{"formula": "Ag₃LiSn₂H₄", "sg": "C2, monoclinic", "xc": "r2SCAN meta-GGA", "remark": "doubtful: it includes the strain energy of another functional's geometry", "formation energy [eV/atom]": 0.29}
{"formula": "TiLa₂CaO₆", "sg": "R3̄, rhombohedral", "xc": "DFT (PBE)", "formation energy [eV/atom]": -3.26}
{"formula": "Sn₂Si₄As₃P₃", "case": "2D sheet", "xc": "DFT (PBE)", "formation energy [eV/atom]": -0.03}
{"formula": "TiN", "sg": "P6₃/mmc, hexagonal", "xc": "DFT (PBE)", "formation energy [eV/atom]": -1.57, "observed": "TiN (osbornite, Fm-3m): formation enthalpy = -337.6 kJ/mol (298 K)"}
{"formula": "HfTi4V2N7", "sg": "R3m", "xc": "PET-OMat-S (machine-learned potential)", "formation energy [eV/atom]": -1.55}
{"formula": "ordered InTe₀.₅S₀.₅", "sg": "Fmmm, orthorhombic", "xc": "rSCAN", "formation energy [eV/atom]": -0.44}
{"formula": "cubic perovskite BaNbO3", "sg": "Pm-3m", "xc": "DFT (PBE)", "formation energy [eV/atom]": -2.84}
{"formula": "LiNbO3-type MgTiO3", "sg": "R3c", "xc": "MACE-MPA-0 (machine-learned potential)", "formation energy [eV/atom]": -3.09, "observed": "MgTiO3 (R-3): formation enthalpy = -1570 kJ/mol, or -3.26 eV/atom (298 K, Kubaschewski's thermochemical tables)"}
{"formula": "TiMoN2", "sg": "P-3m1", "xc": "DFT (PBEsol)", "formation energy [eV/atom]": -1.20}
{"formula": "C15 HfCo2", "sg": "Fd-3m", "case": "spins ferromagnetic", "xc": "DFT (PBE)", "formation energy [eV/atom]": -0.37, "observed": "HfCo2 (Fd-3m): formation enthalpy = -118.2 kJ/mol (298 K, direct synthesis calorimetry)"}
{"formula": "NiAuF₃", "sg": "R3̄, rhombohedral", "xc": "PBE+U", "formation energy [eV/atom]": -1.55}
{"formula": "SbAuNiSn", "sg": "P3m1", "xc": "PET-OMat-S (machine-learned potential)", "formation energy [eV/atom]": -0.21}
{"formula": "BiK₃SbCl₉", "sg": "P3m1, trigonal", "xc": "DFT (PBEsol)", "remark": "doubtful: it includes the strain energy of another functional's geometry", "formation energy [eV/atom]": -1.42}
{"formula": "NaSb₂NbO₆", "sg": "P4mm, tetragonal", "xc": "r2SCAN meta-GGA", "remark": "doubtful: it includes the strain energy of another functional's geometry", "formation energy [eV/atom]": -1.82}
{"formula": "AgAuCsCl₃", "sg": "Ama2, orthorhombic", "xc": "r2SCAN meta-GGA", "formation energy [eV/atom]": -1.03}
{"formula": "NbWCN", "sg": "I4̄m2, tetragonal", "xc": "DFT (PBEsol)", "formation energy [eV/atom]": -0.41}
{"formula": "Mo₄TaSc", "sg": "F4̄3m, cubic", "xc": "DFT (PBEsol)", "remark": "doubtful: it includes the strain energy of another functional's geometry", "formation energy [eV/atom]": -0.01}
{"formula": "Mn₄Re₂O₉", "sg": "P3̄c1, trigonal", "xc": "PBE+U", "formation energy [eV/atom]": -1.93}
{"formula": "WCuPb₂Se₆", "sg": "I4/m, tetragonal", "xc": "DFT (PBEsol)", "formation energy [eV/atom]": -0.17}
{"formula": "HfZrVNb2N5", "sg": "Imm2", "xc": "DFT (PBE)", "formation energy [eV/atom]": -1.29}
{"formula": "Cu₂NbZr", "sg": "Pmma, orthorhombic", "xc": "PET-OMat-S (machine-learned potential)", "formation energy [eV/atom]": 0.02}
{"formula": "CuGaSe2", "sg": "P4/mmm", "xc": "PBE+D3(BJ)", "remark": "doubtful: it includes the strain energy of another functional's geometry", "formation energy [eV/atom]": -0.25, "observed": "CuGaSe2 (I-42d): formation enthalpy = -0.8203 eV/atom"}
{"formula": "SnHgSTe", "sg": "Amm2, orthorhombic", "xc": "MS2", "remark": "doubtful: it includes the strain energy of another functional's geometry", "formation energy [eV/atom]": -0.16}
{"formula": "CoSn-type SnFe", "xc": "DFT-LDA", "remark": "not the ground state", "formation energy [eV/atom]": 0.04}